Computed values

[PBEsol] fcc Ag, -1.5% biaxial strain parallel to (001) (remark: doubtful: the k-mesh, or the interpolation on it, may be too coarse): volume = 16.5 Å³ per atom [lab value: unstrained Ag (Fm-3m): volume = 17.05 Å³/atom (293 K, diffraction)]
[PET-OMAD-S (machine-learned potential)] Hf2TaC3 (P-3m1): volume = 11.7 Å³ per atom
[SCAN] B2 ScCu (Pm-3m, #221): volume = 16.8 Å³ per atom [lab value: volume = 17.26 Å³/atom (diffraction)]
[PBE] TiNbAl2 (I4/mmm, #139): volume = 16.5 Å³ per atom
[r²SCAN] ScLiS2 (P3m1): volume = 19.5 Å³ per atom
[MACE-MPA-0 (machine-learned potential)] Nb (Im-3m, #229), -1.5% biaxial strain parallel to (001): volume = 18.0 Å³ per atom [lab value: unstrained Nb (Im-3m): volume = 18.07 Å³/atom (diffraction)]
[PET-MAD-S 1.6+D3(BJ) (machine-learned potential)] NaCl-type BaSe, -1.5% biaxial strain parallel to (001): volume = 35.0 Å³ per atom [lab value: unstrained BaSe (Fm-3m): volume = 35.94 Å³/atom (diffraction)]
[PET-OMAD-S (machine-learned potential)] TiAgIr2 (P4/mmm): volume = 14.6 Å³ per atom
[PBEsol] ordered K0.5Na0.5F (P4/mmm, #123): volume = 16.1 Å³ per atom
[PBEsol] CaZn2Sb2 (P-3m1, #164), +2% biaxial strain parallel to (0001): volume = 25.4 Å³ per atom [lab value: unstrained CaZn2Sb2 (P-3m1): volume = 25.50 Å³/atom (diffraction)]
[PBE] Mg4AgAu3 (Im-3m, #229): volume = 18.1 Å³ per atom
[PBEsol] SrCuP (P6_3/mmc, #194): volume = 20.1 Å³ per atom